1. InGa₃As₂Sb₂ [Cmm2, no. 35], (001)-plane biaxial strain: +2%: DFT (PBE) cell volume per atom 28.9 Å3/atom
2. Al₂PAs [R3m, no. 160]: WC cell volume per atom 22.0 Å3/atom
3. TiNiGe₂ [Pmn2₁, no. 31]: DFT (PBEsol) cell volume per atom 14.3 Å3/atom
4. Mg2ZnO3 [P-3m1], -2.4% uniaxial strain along [0001]: BLYP cell volume per atom 10.0 Å3/atom
5. LaNbO₄ [I4₁/a, no. 88], at 3 GPa: r²SCAN+D3(BJ)-ATM cell volume per atom 13.7 Å3/atom [experimental value: LaNbO4 (C2/c) at ambient pressure: volume = 13.95 Å³/atom (diffraction)]
6. In3GaN4 [P3m1], +0.8% uniaxial strain along [0001]: PET-OMat-S (machine-learned potential) cell volume per atom 15.1 Å3/atom
7. CsPbFBr₂ [P4/mmm, no. 123], under uniaxial strain of -2.25% in the [110] direction: rev-vdW-DF2 cell volume per atom 35.6 Å3/atom
8. SrAl₂ZrO₆ [Imm2, no. 44], (001)-plane biaxial strain: +0.8%: rigid-ion Morse (force field) cell volume per atom 10.6 Å3/atom
9. Ga₃AsSb₂ [Cm, no. 8], ordered, space group Imm2: PET-MAD-S 1.6 (machine-learned potential) cell volume per atom 26.7 Å3/atom
10. CsCl-type LiAg [Pm3̄m, no. 221]: r²SCAN+rVV10 cell volume per atom 15.3 Å3/atom [experimental value: volume = 15.90 Å³/atom (diffraction)]
11. ZnSiN₂ [P6̄m2, no. 187]: PBE+D3(BJ) cell volume per atom 11.5 Å3/atom
12. PtCd₂ [Fm3̄m, no. 225]: DFT (PBE) cell volume per atom 22.3 Å3/atom
13. WMo₇Ir₅Pt₃ [Pm, no. 6], under uniaxial strain of -1% in the [001] direction: DFT (PBEsol) cell volume per atom 14.6 Å3/atom
14. Cs₂TlNiF₆ [Fm3̄m, no. 225]: DFT-LDA cell volume per atom 16.5 Å3/atom
15. Mg₄SeTe₃ [P3m1, no. 156], (0001)-plane biaxial strain: +1%: SevenNet-l3i5 (machine-learned potential) cell volume per atom 32.9 Å3/atom
16. B2NP [R3m], -0.8% biaxial strain in the (11-20) plane: DFT (PBEsol) cell volume per atom 8.6 Å3/atom